Simulation summary

Crystal  Space group  Case  Functional  Result  experiment
BaIn2O4  Fd-3m  pressure: 6 GPa  r²SCAN  theoretical direct band gap 2.604 eV  BaIn2O4 (monoclinic, P21/c) at ambient pressure: band gap = 2.8 eV (powder, diffuse reflectance)
TaNi3  Pm-3n  -  r2SCAN+rVV10  formation energy -0.3 eV per atom  -
MgZr3Pt2PdAl2  Amm2  -  HSE06  mean atomic volume 18 Å^3/atom  -
IrPdGe4  P4/mmm  -  r²SCAN  mean atomic volume 18 Å^3/atom  -
ScTaC2  R-3m  on the lattice of YTaC2  HSE06  DOS near EF (about ±0.2 eV) 0.104 states/eV per atom  -
ordered Ga0.5Al0.5N  Pmc2_1  -3% (001) biaxial strain, out-of-plane dimension fixed  r²SCAN  average distance from each atom to its closest neighbor 1.861 Å; shortest N nearest-neighbour distance 1.845 Å; longest center-to-vertex distance in the N coordination polyhedron 1.934 Å  -
Mg3CdO4  Pmmm  -  r²SCAN  static dielectric constant ε0 16  -
CdCoNiPb  F-43m  -  LDA  theoretical band-gap energy 0.0 eV  -